DFT results

PBE predicts that corundum-type indium oxide (+2% biaxial strain in the (0001) plane, other dimensions held) has a calculated E_g of 0.92 eV. When unstrained In2O3 (corundum type, R-3c) is measured, the band gap is 3.0 eV (approximate).

B3LYP predicts that rhombohedral SnGeSeTe (R3m) (-1.5% biaxial strain in the (0001) plane) (remark: doubtful: the step to a band edge, which was taken from another method's bands, may not hold here) has a calculated E_g of 0.75 eV.

PBEsol gives orthorhombic AuRbO2 (Cmcm) (+0.8% biaxial strain in the (001) plane) a calculated E_g of 1.55 eV.

optB88-vdW predicts that monoclinic Pd4SiGe3 (Pm) has a calculated E_g of 0.00 eV.

HSE06@PBE gives orthorhombic ReLa3O8 (Cmcm) (+3.38% shear strain between [010] and [100]) a calculated E_g of 3.40 eV.

RPBE predicts that cubic barium zirconate (Pm-3m) has a calculated E_g of 3.06 eV. As measured, it has a band gap of 5.1 eV (powder, UV-vis diffuse reflectance).

GLLB-SC predicts that tetragonal SnCdNa2O4 (I-4m2) (at 3 GPa) has a calculated E_g of 2.72 eV.

GLLB-SC gives byströmite (magnesium antimonate) (-1.5% biaxial strain in the (001) plane) a calculated E_g of 3.22 eV. When unstrained MgSb2O6 (P42/mnm) is measured, the band gap is 4.05 eV (powder, UV-vis diffuse reflectance).